| formula | symmetry | system | theory | result | measured |
|---|---|---|---|---|---|
| silver ferrite | P6₃/mmc | up-down-up-down spin configuration | PBEsol | largest spin moment on one atom 1.108 μB; energy relative to the parallel start 11.38 meV per Fe atom; density of states within about 0.4 eV of the Fermi level 0.697 states/eV per atom | - |
| O₁₅SrV₁₀ | Cmce | uniaxial [010] strain of +1% | PBEsol | largest spin moment on one atom 1.257 μB; energy relative to the unstrained cell 0.848 meV/atom; uniaxial stress, positive in tension 2.113 GPa | - |
| Cd₃Mg₄MnS₄Te₄ | Cm | uniaxial [010] strain of +1.5% | TPSSh | largest spin moment on one atom 4.438 μB | - |
| AuCoNa₂O₄ | Pm | +1% biaxial strain parallel to (100) | HSE06 | largest spin moment on one atom 1.789 μB | - |
| Br₆Cs₂Np | Fm-3m | - | PBEsol+SOC | largest spin moment on one atom 2.811 μB; largest orbital moment on one atom, in size 3.893 μB | - |
| C14H22CuN4 | P-1 | at 1 GPa | r2SCAN+D3(BJ) | largest spin moment on one atom 0.613 μB | - |
| Cs2LiCrH6 | P-3m1 | - | MS2 | largest spin moment on one atom 2.661 μB | - |
| KMnSb | P4/nmm | - | LDA | largest spin moment on one atom 3.522 μB; magnetocrystalline anisotropy (positive for an easy axis) 0.153 meV/atom; magnetocrystalline anisotropy per volume (positive for an easy axis) 0.886 MJ/m³; orbital moment of the most magnetic element 0.055 μB | ordered moment = 4.1 μB (powder, for Mn, 11 K, neutron diffraction) |